Computed values

Calculations on ordered Sc3PSe1.5S0.5 (C2/m, monoclinic) with DFT-r2SCAN yield an occupation n_3p per S atom of 4.8 and a band center ε_3p − EF of occupied S states of -5.63 eV. Calculations on NaPbF5 (C2/c, monoclinic) with r2SCAN shifted to the HSE06 gap yield a refractive index at 589 nm at 3° to the c axis of 1.44, an index of refraction at 589 nm approximately perpendicular to the bc-plane of 1.50 and a refractive index n along [010] at λ = 589 nm of 1.51. With r2SCAN+U, we obtain for Ni2SiO4 (Pnma) a bulk modulus B0 of 162 GPa. Experimentally, Ni2SiO4 (Pnma) has a bulk modulus of 165 GPa (olivine, 300 K, Brillouin spectroscopy). With DFT-r2SCAN, we obtain for Pd3Au2Zn2 (C2/m, monoclinic) a (ρλ)_max (worst transport axis) of 11.8 ×10⁻¹⁶ Ω m². Calculations on CaZn2N2 (P-3m1, trigonal) with DFT-r2SCAN yield a C11 of 267 GPa, a C12 of 70.5 GPa, a C13 of 79.9 GPa, a C33 of 224 GPa, a C44 of 91.5 GPa and a C14 of -14.8 GPa. With DFT-r2SCAN, we obtain for Ni2Pt (Pnma, orthorhombic) a calculated electronic band gap Eg with SOC included of 0.00 eV. With r2SCAN+rVV10, we obtain for Y3BiSe2 (P-3m1, trigonal) a volume-normalised absorption cross-section of a small spherical particle in water over 400–700 nm of 21 μm²/μm³ and a volume-normalised absorption cross-section of a small spherical particle in water over 700–1350 nm of 14 μm²/μm³. With DFT-r2SCAN, we obtain for ErAuSn (P6_3mc, hexagonal) an ε2^inter(0.5 eV) of 0.59, an ε2^inter(0.75 eV) of 6.0, an ε2^inter(1 eV) of 15, an ε2^inter(1.25 eV) of 16, an ε2^inter(1.5 eV) of 14 and an ε2^inter(2 eV) of 29.